Computed values

| Compound | Symmetry | System | Theory | Remark | Computed VBM–CBM gap [eV] | observed |
|---|---|---|---|---|---|---|
| O6 Pb2 Sn1 Ti1 | I4mm | [100] axis strained by +2%, remaining dimensions unchanged | PBEsol | - | 2.4 | - |
| CuPt-ordered InP0.5As0.5 | R3m | +3% equibiaxial strain in (10-10) | HSE06 | - | 0.4 | - |
| rocksalt tin(II) sulfide | - | lattice parameters set to SnSe values | HSE06 | - | 0.3 | unstrained SnS (α, herzenbergite): band gap 1.1 eV (bulk) |
| Sn2MgO3 | P4/nmm | - | rev-vdW-DF2 | - | 1.2 | - |
| Co2 Ru1 Si6 | Immm | - | WC | - | 0.0 | - |
| Al2 Ga1 N4 Y1 | P-42m | - | GW (G0W0@PBE) | - | 3.0 | - |
| Al1 Ga1 Mg1 Se4 | I-4 | under 1 GPa pressure | LDA | - | 2.1 | - |
| HgZnSiSe2S2 | P-4 | -3% biaxial strain in the (110) plane | PBE+D3(BJ) | - | 1.1 | - |
| gold monoselenide | P63/mmc | - | r2SCAN+rVV10 | - | 0.0 | AuSe (β, C2/m): band gap 0.7 eV (bulk) |
| ordered Si0.5Ge0.5 | P-6m2 | -1.5% equibiaxial strain in (10-10) | HSE06 | - | 0.8 | Si0.5Ge0.5 (alloy, amorphous): optical gap 1.45 eV (film, hydrogenated a-Si,Ge:H, about 50 at.% Ge, glow discharge, Tauc plot) |
| ordered Sn0.125Si0.875C | R3m | - | PBE | - | 0.4 | - |
| titanium orthosilicate | Pmn21 | - | WC | - | 1.6 | - |
| Ca1 Hf2 O6 Pb1 | Amm2 | under 2.5 GPa pressure | r²SCAN | - | 3.7 | - |
| ordered Cd0.25Mg0.75Te | Amm2 | - | LDA | - | 1.6 | Cd0.25Mg0.75Te (alloy, F-43m): band gap 2.8 eV (film) |
| Ba1 Ca1 O4 V1 | I4mm | +3% equibiaxial strain in (100) | PBEsol | - | 0.0 | - |
| ordered Cd0.75Zn0.25Se | Pm | under 2 GPa pressure | HSE06@PBE | - | 1.7 | - |
| ordered Sc0.5Ga0.5N | Pmmn | - | HSE03 | - | 2.5 | - |
| Ge1 Mo1 Si3 Ti3 | Pmm2 | +2.4% equibiaxial strain in (100) | LDA | - | 0.0 | - |
| Cr1 Mn1 O8 V2 | C2/m | (001) in-plane biaxial strain of +1%, no out-of-plane cell relaxation | PBE | doubtful: the gap is so narrow that the bands may be crossed or inverted | 0.1 | - |
| Al1 As6 Ga5 | P3m1 | -2.4% equibiaxial strain in (0001) | LDA+SOC | - | 0.5 | - |
| Ag4 Al1 Cu3 | Pmm2 | +1% equibiaxial strain in (100) | LDA | - | 0.0 | - |
| ordered Ba1.5Sr0.5H3NSe6 | P-6 | - | PBE+D3(BJ) | - | 0.2 | - |
| delafossite ScAgO2 | R-3m | - | MS2 | - | 2.2 | optical gap 3.8 eV (powder, diffuse reflectance) |
| Al2 B1 Bi4 Ga1 | P3m1 | - | PBE | - | 0.0 | - |
| S4 Se2 Zr3 | P-1 | - | GW (G0W0@PBE) | - | 1.4 | - |
| T2-Ta5B2Si | I4/mcm | - | PBEsol | - | 0.0 | - |
| GeSi2N4 | Imma | -1.2% uniaxial strain along [100] | PBEsol | - | 1.9 | - |
| Ge1 Si11 | Cm | +3.6% equibiaxial strain in (001) | HSE06@PBE | - | 0.7 | - |
| ordered Ga1.5Al0.5O3 | Cm | +1.5% equibiaxial strain in (001) | LDA | - | 2.6 | Ga1.5Al0.5O3 (alloy, monoclinic beta, C2/m): band gap 5.15 eV (film, XPS energy loss onset) |
| lutetium orthoaluminate | C2/m | - | WC | - | 4.2 | - |
| B1 C1 Ni4 | I422 | - | LDA | - | 0.0 | - |
| ordered Zn0.5Cd0.5Te | P-4m2 | - | GW (G0W0@PBE) | - | 1.9 | - |